First-principles data

We ran PBE+U on SrVB3O7 in Cmme and found that its average volume per atom is 9.5 Å³ per atom.
We ran PBE+rVV10L on NaAgSc2Te2Se2 in P4/mmm and found that its average volume per atom is 23.9 Å³ per atom.
We ran AM05 on rocksalt caesium fluoride in Fm-3m and found that its average volume per atom is 27.6 Å³ per atom. In experiments on it, the volume is 27.11 Å³/atom (diffraction).
We ran DFT-r2SCAN on CoNi4Si10 in I4/m (at a pressure of 10 GPa) and found that its average volume per atom is 12.1 Å³ per atom.